- NaMnO2 in I41/a: PBE ΔEf -1.66 eV/atom
- lithium magnesium carbide Li₂MgC in Fm3̄m: r2SCAN+rVV10 ΔEf 0.55 eV/atom
- Li₃Co₂(PO₄)(P₂O₇) in P1: r2SCAN+U ΔEf -2.31 eV/atom
- K₂C₃O₇ in P2₁: r2SCAN ΔEf -1.64 eV/atom
- thorium titanium oxide ThTi₂O₆ in C2/m: r2SCAN ΔEf -3.62 eV/atom [experiment: formation enthalpy -3097 kJ/mol (298 K, oxide melt drop solution calorimetry)]
- bismuth uranium tantalum oxide Bi₂U₂Ta₂O₁₃ in P1: r2SCAN ΔEf -2.71 eV/atom
- CsPt2P in P4/nmm: r2SCAN ΔEf -0.51 eV/atom
- KTaS3 in Cmc21: r2SCAN+rVV10 ΔEf -1.29 eV/atom
- RbK4I4Br in I4/m: r2SCAN+rVV10 ΔEf -1.75 eV/atom
- palladium tin arsenide Pd₆Sn₂As in P6̄2m: r2SCAN ΔEf -0.50 eV/atom
- beryllium vanadium oxide BeV₂O₄ in I4₁/a: r2SCAN+U ΔEf -2.61 eV/atom
- V3C2 in Fddd: r2SCAN ΔEf -0.60 eV/atom
- AcCmIn₂Po₄ in I4̄m2: r2SCAN ΔEf -0.90 eV/atom
- LuTiTaO6 in Cc: PBE ΔEf -3.12 eV/atom
- thallium calcium fluoride TlCaF₃ in R3m: HSE06 ΔEf -3.12 eV/atom
- strontium calcium copper phosphide SrCaCu₂P₂ in P6₃/mmc: HSE06 ΔEf -0.92 eV/atom